WC predicts that LuScF6 [P-3m1] has a calculated minimum vertical band gap of 6.167 eV. PBE0@PBE gives ordered Mg0.5Zn0.5O [No. 156] ((0001)-plane biaxial strain: +2%) a calculated minimum vertical band gap of 4.164 eV. When Mg0.5Zn0.5O (alloy, P63mc) is measured, the band gap is 4.5 eV (film). PW91 gives ordered In0.25Ga0.25Al0.5Sb [No. 115] a calculated minimum vertical band gap of 0.241 eV. PBEsol gives ordered Ge0.1Si0.9 [No. 160] ((0001)-plane biaxial strain: +1.5%) a calculated minimum vertical band gap of 1.027 eV. PBE0@PBE gives Cd3HgS4 [P3m1] (+2% uniaxial strain along [11-20]) a calculated minimum vertical band gap of 2.126 eV. optB88-vdW predicts that ordered Cd0.6Zn0.4S0.6Se0.4 [No. 8] (uniaxial [001] strain of +1.5%) has a calculated minimum vertical band gap of 0.872 eV. HSE06@PBE predicts that kyanite (Al2SiO5) [P-1] has a calculated minimum vertical band gap of 7.409 eV. Experimentally, it has a band gap of 9.4 eV (kyanite, 300 K, normal-incidence specular reflectance). HSE06 gives a nanosheet of BiSb3Te6 a calculated minimum vertical band gap of 1.253 eV. r2SCAN0 predicts that RbZn2AsSe [No. 119] has a calculated minimum vertical band gap of 1.329 eV. PBEsol gives strontium aluminum hafnium oxide (SrAl2HfO6) [No. 123] (in the unit cell of BaAl2HfO6) a calculated minimum vertical band gap of 2.641 eV. r²SCAN gives GeTiO4 [No. 216] a calculated minimum vertical band gap of 4.849 eV. HSE06 gives titanium(IV) oxide [No. 137] (in the unit cell of ZrO2) a calculated minimum vertical band gap of 3.480 eV. Experiment gives unstrained TiO2 (anatase, I41/amd) a smallest direct gap of 3.5 eV.